DFT results

compound; symmetry; case; functional; result; lab value
monoclinic sodium hydrosulfide; P2_1/m; +5.4% shear strain between [001] and [010]; LDA; "strain energy 1.332 meV atom⁻¹; shear component of the stress tensor 0.507 GPa"; -
rhombohedral Na2BiSbO6; R3; -; GW (G0W0@PBE); computed minimum direct band gap 3.402 eV; -
orthorhombic SRO; Cmcm; -; SevenNet-0 (machine-learned potential); ΔHf -1.77 eV atom⁻¹; -
monoclinic Ba2MnAs2O9; P2_1/m; -; PBE+U; "a 8.728 Å; unit-cell parameter b 5.848 Å; lattice constant c 9.539 Å; conventional unit-cell parameter β 116.3 °"; -
hexagonal bismuth tellurochloride; P6_3mc; -1% biaxial strain in the (0001) plane; GW (G0W0@LDA); computed energy gap 1.86 eV; unstrained BiTeCl (polar hexagonal layered, P63mc): band gap 0.7 eV (optical spectroscopy)
famatinite (Cu3SbS4); -; +1.5% biaxial strain in the (001) plane; r2SCAN; out-of-plane strain normal to (001) -1.954 %; -
orthorhombic FeCoB2; Pmn2_1; -1.5% biaxial strain in the (010) plane, other dimensions held; revPBE; net magnetic moment μ 0.29 μB/atom; -
hexagonal Tl6GaSb; P-6m2; -; LDA+SOC; average DOS within approximately ±0.2 eV of the Fermi level 0.485 states/eV per atom; -